| Formula | Space group | Case | Functional | Remark | Result | experiment |
|---|---|---|---|---|---|---|
| Y5InN6 | P2/m | - | r2SCAN+D3(BJ) | - | volume 14.2 A^3/atom | - |
| Li3Ga | Fm-3m | biaxially strained by -3.6% in the (110) plane | r2SCAN | - | volume 15.0 A^3/atom | - |
| Ga2AlAs3 | P3m1 | +3.6% biaxial strain parallel to (0001), zero out-of-plane strain | HSE06 | without LO-TO splitting | highest optical phonon frequency at Γ 365 cm⁻¹ | - |
| Co3Ga2Al | P4/mmm | - | PBEsol+SOC | - | computed bandgap 0.00 eV | - |
| MgV2O6 | C2/m | at 16 GPa | DD-r2SCANH | - | computed bandgap 4.18 eV | - |
| ordered K0.5Na0.5MgSi2O5F | C2/m | -4.5% uniaxial strain parallel to [100] | PBEsol | - | low-frequency dielectric constant 6.7 | - |
| CoCu3 | R-3m | - | OFR2 | doubtful: it includes the strain energy of another functional's geometry | ΔHf 0.07 eV/atom | - |
| MgCoO2 | P4/mmm | - | r2SCAN | not the ground state | density ρ 5.112 g/cm3; average distance from each atom to its closest neighbor 2.090 angstrom; ⟨d⟩ from the Co site to its 6 NNs 2.107 angstrom | - |
| CsICl6 | R-3m | - | LDA (VWN) | - | computed direct band gap 2.222 eV | - |
| α-CuInSe2 | - | - | HSE06 | - | computed bandgap 0.84 eV | band gap = 1.05 eV (optical absorption) |
| La2NiZnC | P4/mmm | - | HSE06 | - | wavenumber of the lowest-lying optical phonon at the Brillouin zone centre (negative if imaginary) 34.42 cm⁻¹ | - |
| Xe | P6_3/mmc | - | LDA | - | volume 50.0 A^3/atom | - |
| Nb4Au3 | P6/mmm | using the Nb4Cu3 cell parameters | HSE06 | - | computed bandgap 0.00 eV | - |
| La3Fe2RuCo6 | C2/m | - | r2SCAN | - | ΔHf 0.02 eV/atom | - |
| ordered Mg0.4Cd0.6S0.8Se0.2 | R3m | - | PET-OMAD-S (machine-learned potential) | - | volume 24.5 A^3/atom | - |
| Sr2Bi2O7 | Imma | ε = -2.4% along [001], all other strain components zero | r2SCAN+D3(BJ)+SOC | - | energy relative to the unstrained structure 5.661 meV per atom; axial stress under uniaxial loading (tensile positive) -5.136 GPa | - |